Calculated properties

Y$_2$Pd$_4$GaSn$_3$ (space group P$\bar{4}$m2), neutral Pd vacancy defect (Vac$_{Pd}$) (site 3 of 3), 30-atom cell, from the pure elements | DFT (PBEsol) | formation energy 1.03 eV
WCo$_2$Pt (space group Cmcm) | MACE-MPA-0 (machine-learned potential) | transverse speed of sound in a polycrystal 2.989 km/s | elastic Debye temperature 422.1 K
ordered InAs$_{0.25}$Sb$_{0.75}$ (space group P$\bar{1}$) | HSE06 hybrid DFT | density of states within about 0.4 eV of the Fermi level 0.469 states/eV per atom
LaPdIn$_4$Ga$_2$ (space group P4/mmm), Cd on the In site (Cd$_{In}$), 1 in 16 | DFT (PBEsol) | substitution energy 0.02 eV
beta-MgMoO4 (space group C2/m), Pb substituting for Mo (site 1 of 2), 1 in 4 | HSE06 hybrid DFT (remark: doubtful) | calculated widest gap near the Fermi level 2.967 eV; vs experiment: MgMoO4 (C2/m): optical gap = 4.97 eV (the energy at which the edge's Urbach tails converge, from 100 to 500 K, by optical absorption, on a single crystal)
ordered Sn$_{0.4}$Ge$_{0.6}$Se$_{0.2}$Te$_{0.8}$ (space group R3m) | DFT (PBEsol) | formation energy -0.20 eV per atom
AuF$_2$ (space group Cmce) | rVV10 | volume 15.7 Å³ per atom
Sc$_3$InAl$_2$N$_6$ (space group P2/m), neutral Al vacancy defect (Vac$_{Al}$), 24-atom cell, from the pure elements | PET-OMat-S (machine-learned potential) (remark: doubtful: the cell, or its vacuum, may be too small for this result) | formation energy 5.40 eV